| compound | symmetry | system | functional | volume [Å³/atom] | expt. |
|---|---|---|---|---|---|
| hexagonal Zr6NiTe2 | P-62m | - | RPBE | 22 | - |
| monoclinic Ge2STe | Pm | (100) plane strained biaxially by +1.6% | DFT (PBE) | 27 | - |
| monoclinic PdPt3Ge2Si2 | Pm | (001) plane strained biaxially by +1.2% | DFT (PBE) | 16 | - |
| orthorhombic SnGeO4 | Pnc2 | (001) plane strained biaxially by -1.5% | PET-MAD-S 1.6+D3(BJ) (machine-learned potential) | 10 | - |
| double perovskite Ba2CaMoO6 | - | (001) plane strained biaxially by +1.5% | SCAN | 15 | unstrained Ba2CaMoO6 (Fm-3m): volume 14.71 Å³/atom (diffraction) |
| tetragonal Pt3Cu2Hg3 | P4mm | (001) plane strained biaxially by +0.5% | PET-MAD-S 1.6 (machine-learned potential) | 17 | - |
| rhombohedral ZrNb5N6 | R32 | - | r2SCAN meta-GGA | 11 | - |
| trigonal Pb2SeCTe5 | P3m1 | - | rVV10 | 30 | - |
| hexagonal Ga3V3N8 | P-6 | ε_[11-20] = +0.8%, uniaxial | DFT (PBEsol) | 13 | - |
| Al3Ga2As3Sb2 | R3m | - | DFT-LDA | 25 | - |
| rhombohedral YGaAl2O6 | R32 | - | DFT-LDA | 9 | - |
| Ti5Ge3 | P63/mcm | - | MACE-MPA-0 (machine-learned potential) | 16 | volume 16.06 Å³/atom (diffraction) |
| orthorhombic Sr2RhO2S2 | Imm2 | - | DFT (PBE) | 19 | - |
| monoclinic SnSi3O8 | C2/m | pressurized to 3 GPa | PET-OMAD-S (machine-learned potential) | 9 | - |
| trigonal PbZnI4 | P3m1 | (0001) plane strained biaxially by -2.4% | CHGNet 0.3.0+D3(BJ) (machine-learned potential) | 35 | - |
| trigonal PbCdI4 | P3m1 | (0001) plane strained biaxially by +3.6% | revPBE+D3(BJ) | 39 | - |
| orthorhombic Fe2PtNi5 | Pmmm | (100) plane strained biaxially by -1.2% | EAM (force field) | 11 | - |
| rhombohedral Co3NiSi4 | R3 | ε_[1-100] = -3%, uniaxial | MACE-MPA-0 (machine-learned potential) | 11 | - |
| SiGe7 | Pmm2 | +0.5% biaxial strain in the (001) plane | Tersoff (force field) | 22 | - |
| rhombohedral GeSi9 | R3m | - | DFT-LDA | 20 | - |
| trigonal Mg2Cd3Zn3O8 | P3m1 | (11-20) plane strained biaxially by +1.2% | SevenNet-0 (machine-learned potential) | 14 | - |
| orthorhombic NaGaO2 | Pna2_1 | - | DFT (PBE) | 14 | volume 13.12 Å³/atom (diffraction) |
| hexagonal Ta2NbV3N6 | P-6 | (0001) plane strained biaxially by +3% | DFT (PBEsol) | 11 | - |
| rhombohedral Cu2F3 | R-3c | - | WC | 12 | - |